With PBEsol+D3(BJ), we obtain for orthorhombic PbSi2C3 in Imm2 (uniaxial strain ∥ [010]: +1.6%) a strain energy per atom of 3.332 meV atom⁻¹ and an applied uniaxial stress (σ > 0 for tension) of 5.395 GPa.
Calculations on monoclinic PbHf2SiO8 in P2 with PBE yield a ΔHf of -2.53 eV per atom.
With rev-vdW-DF2, we obtain for rhombohedral GST124 in R3m (uniaxial strain ∥ [1-100]: -1.5%) a mean atomic volume of 31.0 A^3/atom.
With PBE, we obtain for hexagonal Ir2Cu3Al3 in P-6m2 (P = 2 GPa) an a-axis lattice constant of 4.202 Å, a unit-cell parameter c of 7.656 Å, a density of 9.305 g/cm³, an average nearest-neighbor distance of 2.462 Å, a minimum first-shell coordination distance d_min of Al of 2.426 Å and a maximum first-shell Al–neighbour separation r_max of 2.765 Å.
With revPBE+D3(BJ), we obtain for a sheet of AuI (remark: doubtful: it relaxed to a cell whose proportions differ from the given one's by over 8%) a hole effective mass (harmonic mean over directions) of 0.472 mₑ and an average in-plane Young's modulus of the sheet of 23.65 N/m.
With MACE-MPA-0 (machine-learned potential), we obtain for Al3NP2 in C222 (-1% uniaxial strain along [100]) a strain energy per atom of 0.378 meV atom⁻¹ and an applied uniaxial stress (σ > 0 for tension) of -0.721 GPa.
Calculations on trigonal TaNbN in P3m1 with PBEsol yield a mean atomic volume of 13.3 A^3/atom.
Calculations on rhombohedral Mn3FeSi4 in R3 (under +3% shear between [0001] and [11-20]) with PBE yield a near-Fermi-level density of states (DOS, window half-width ≈ 0.2 eV) of 0.992 states/eV per atom.
Calculations on hexagonal tantalum carbide in P6_3mc (P63mc configuration 1 prior to optimization) with RPBE (remark: doubtful: it includes the strain energy of another functional's geometry) yield an energy relative to the P3m1 phase of -4.17 meV atom⁻¹.
Calculations on KYF4 in R-3m with PBE (remark: without LO-TO splitting) yield an ω_max(Γ) of 436 cm^-1.
With PBEsol, we obtain for rhombohedral Ir3NiSi4 in R3 a density of 12.14 g/cm³, an average nearest-neighbor distance of 2.419 Å, an a-axis lattice constant of 6.615 Å, a unit-cell parameter c of 8.097 Å and an average Ir-site bond length (13 nearest neighbors) of 2.694 Å.
Calculations on monoclinic Pb2STe in C2/m (uniaxial strain ∥ [001]: -3%) with PBEsol yield a mean atomic volume of 29.1 A^3/atom.
With WC, we obtain for Zr3Ti5Si8 in Pmm2 (at 2 GPa) a near-Fermi-level density of states (DOS, window half-width ≈ 0.4 eV) of 0.584 states/eV per atom.
With GFN1-xTB (tight binding), we obtain for monoclinic Ga6PAs5 in Cm ((001) plane strained biaxially by -0.75%) a mean atomic volume of 23.5 A^3/atom.
Calculations on cubic Ni2InSn in Fm-3m with MACE-MPA-0 (machine-learned potential) yield a ΔHf of -0.05 eV per atom.
Calculations on orthorhombic MgHf2O5 in Cmcm (P = 5 GPa) with HSE06@PBE yield a calculated lowest direct bandgap of 6.649 eV.
Calculations on trigonal Hf4Al2CN in P-3m1 ((0001) plane strained biaxially by -0.8%) with PW91 yield a near-Fermi-level density of states (DOS, window half-width ≈ 0.2 eV) of 0.357 states/eV per atom.
With SevenNet-l3i5 (machine-learned potential), we obtain for trigonal TiAl2NbCo8 in P3m1 a bulk modulus B0 of 186 GPa.
With GLLB-SC, we obtain for monoclinic LiYO2 ((001) plane strained biaxially by +1.2%) an electron effective mass m* of 0.53 mₑ.
With PBE, we obtain for tetragonal Pb2ZrRuO6 in I4/m a net spin moment of 0.20 μB/atom.
With PBEsol, we obtain for B33 HfNi in Cmcm a near-Fermi-level density of states (DOS, window half-width ≈ 0.2 eV) of 0.620 states/eV per atom and an average Fermi velocity of 3.475 10⁵ m/s.
With HSEsol, we obtain for InAl2P2As in P3m1 (+2.25% shear strain between [1-100] and [11-20]) a calculated lowest direct bandgap of 1.565 eV.
With PBE, we obtain for L12 ZrIr3 ((001) plane strained biaxially by +1%) (remark: doubtful: differences from other cells or methods may come from unequal k-meshes, smearings or other settings) a min. optical phonon freq. at Γ (imag. as negative) of 129.6 cm^-1.
Calculations on matlockite-type SrFBr in P4/nmm (under +5.4% shear between [001] and [110]) with PBEsol yield a min. optical phonon freq. at Γ (imag. as negative) of 88.20 cm^-1, a relative permittivity εr (electronic contribution, averaged over directions) of 3.331 and an orientationally averaged refractive index in the long-wavelength limit of 1.825. Experimentally, unstrained SrFBr (P4/nmm) has a refractive index of 1.711 (powder, at 589 nm, along c, grain immersion in white light).